{"compound": "WS2", "space_group": "P6_3/mmc, No. 194", "system": "+3.6% (0001) biaxial strain", "method": "PBE+D3(BJ)", "lowest q = 0 optical phonon frequency ν_opt (minus sign if imaginary) [cm^-1]": 26.07, "orientationally averaged electronic relative permittivity εr,∞": 12.18, "n_avg (long-wavelength limit, mean over directions)": 3.490, "experimental value": "unstrained WS2 (3R, R3m): electronic permittivity 19 (in the basal plane, 298 K, derived from reflectance at 0.83 um); unstrained WS2 (layered, uniaxial, P63/mmc): refractive index 2.44 (at 1550 nm, along c, spectroscopic ellipsometry)"}